First-principles data

Calculations on cubic SrZrO3 (space group Pm-3m) with HSE06 yield a computed smallest direct gap of 5.297 eV.
As measured, LaAlO3 (R-3c) has a band gap of 5.6 eV (perovskite). With GW (G₀W₀@PBEsol), we obtain for rhombohedral LaAlO3 (space group R-3c) a computed E_gap of 5.9 eV.
With LDA, we obtain for InScN2 (space group P3m1) a VRH shear modulus G of 47.58 GPa, a VRH Young's modulus of 128.9 GPa, a stiffness matrix element C11 of 238.4 GPa, a stiffness matrix element C12 of 135.4 GPa and a stiffness matrix element C13 of 116.0 GPa.
Calculations on Sn₂PbBaO₆ (space group I4̄2m) with PBE yield a computed E_gap of 1.2 eV.
With PET-MAD-S 1.6 (machine-learned potential), we obtain for Nb₃Hf₅C₈ (space group P4/mmm) (+0.75% isotropic strain within the (100) plane) a strain energy of 2.186 meV per atom and a mean biaxial stress (tension positive) of 3.826 GPa.
Calculations on Zr₂MoC₂N (space group P3m1) with PBE yield a DOS near E_F (about ±0.2 eV) of 0.367 states/eV per atom.
With PBEsol, we obtain for Sn4GeS3Te2 (space group Cm) (+4.5% uniaxial strain along [010]) a cell length b of 4.346 Å and a density ρ of 5.761 g/cm³.
As measured, MoO3 (Pnma) has a volume of 12.68 Å³/atom (diffraction). Calculations on molybdic anhydride (space group Ama2) with PBE+D3(BJ) yield an atomic volume of 16 A^3/atom.
With PBEsol, we obtain for Sn₂Cu₃Ag₃ (space group Pm) (-1% isotropic strain within the (001) plane) a distance from Cu to its farthest first-shell neighbor of 3.005 Å and a strain perpendicular to the (001) plane of 1.390 %.
Calculations on Ni₃Te₂ (space group P2₁/m) with revPBE yield a computed E_gap of 0.0 eV.
With PBEsol, we obtain for Zn₆CdO₇ (space group Imm2) a formation energy of -1.4 eV atom⁻¹.
With SevenNet-l3i5 (machine-learned potential), we obtain for WGeSi (space group Amm2) (+1% uniaxial strain along [010]) an atomic volume of 15 A^3/atom.
Experimentally, InN (Fm-3m) has a bulk modulus of 170 GPa. Calculations on rock-salt indium mononitride with MACE-MPA-0 (machine-learned potential) yield a bulk modulus B of 171 GPa.
With MACE-MPA-0 (machine-learned potential), we obtain for Al3NPAs (space group P3m1) (+1% biaxial strain in the (0001) plane) a lowest zone-center optical phonon frequency (negative if imaginary) of 84.69 cm^-1.
Calculations on Sn₃CuO₄ (space group P4mm) (+4.5% biaxial (100) strain at constant perpendicular cell length) with LDA (remark: doubtful) yield a strain energy of 21.14 meV per atom.
Calculations on GaB₃P₄ (space group P4̄3m) with rSCAN yield a computed E_gap of 0.7 eV.
Calculations on ReFe₆Ca₄O₁₆ (space group Fmm2) with PBE+U yield a largest local spin magnetic moment μ_spin of 4.210 μB.
Calculations on α-cristobalite silicon(IV) oxide (space group P4₁2₁2) (+2% strain applied along the [110] axis) with PBE yield a harmonic mean of the directional hole effective masses of 1.902 m₀.
With PET-OMat-S (machine-learned potential), we obtain for WCeBa₂S₆ (space group P4/mmm) (remark: without LO-TO splitting) a top zone-centre optical mode of 397 cm^-1.
Calculations on GaInPAs (space group R3m) (+1.5% biaxial (0001) strain at constant perpendicular cell length) with PBE (remark: doubtful: the gap is so narrow that the bands may be crossed or inverted) yield a computed E_gap of 0.1 eV.
Calculations on Hf₃Pb₃N₈ (space group Imm2) with PET-OMAD-S (machine-learned potential) yield a lowest zone-center optical phonon frequency (negative if imaginary) of 36.41 cm^-1.
Calculations on a nanosheet of BiSbSe₂Te (isotropic in-plane strain of +2%) with r2SCAN (remark: without LO-TO splitting) yield a top zone-centre optical mode of 177 cm^-1.
Calculations on Nb₂CSi (space group R3̄m) with PBE yield a DOS near E_F (about ±0.2 eV) of 0.681 states/eV per atom and a mean Fermi velocity ⟨v_F⟩ of 4.689 10⁵ m/s.
Calculations on ZnMgHg₂Cd₆Te₁₀ (space group Pm) (-1% isotropic strain within the (001) plane) with PET-MAD-S 1.6 (machine-learned potential) yield an atomic volume of 34 A^3/atom.
Calculations on Mg3CdO4 (space group Pm-3m) with HSE06 yield a computed smallest direct gap of 4.737 eV.
Calculations on PtBi2 (space group P31m) (-4.5% biaxial strain in the (0001) plane) with PET-OMat-S (machine-learned potential) yield a strain energy of 30.27 meV per atom and a mean biaxial stress (tension positive) of -4.027 GPa.
With PET-OMat-S (machine-learned potential), we obtain for CdCa₆Sr (space group P4/mmm) (remark: doubtful: it relaxed to a cell whose proportions differ from the given one's by over 8%) an atomic volume of 40 A^3/atom.
Calculations on Ni₄Si₂P (space group Pnma) with PBE yield a total magnetic moment per atom of 0.0 μB per atom.
With PBE, we obtain for Nb₂Ta₂CN₃ (space group P3m1) an atomic volume of 11 A^3/atom.
Calculations on erbium disilicide (space group P6/mmm) (-1% isotropic strain within the (0001) plane) with PBEsol yield a strain perpendicular to the (0001) plane of 0.956 %.
Calculations on Mg2GeSiO6 (space group R3) with PBEsol yield a density ρ of 4.381 g/cm³, a ⟨d_NN⟩ of 1.853 Å, a lattice constant a of 4.860 Å, a c-axis length of 13.64 Å and an average distance from the Mg site to its 3 nearest neighbors of 2.010 Å.
In the lab, BN (P63/mmc) shows a band gap of 5.9 eV (h-BN, approximate). Calculations on hexagonal boron nitride with HSE06@PBE yield a computed E_gap of 4.8 eV.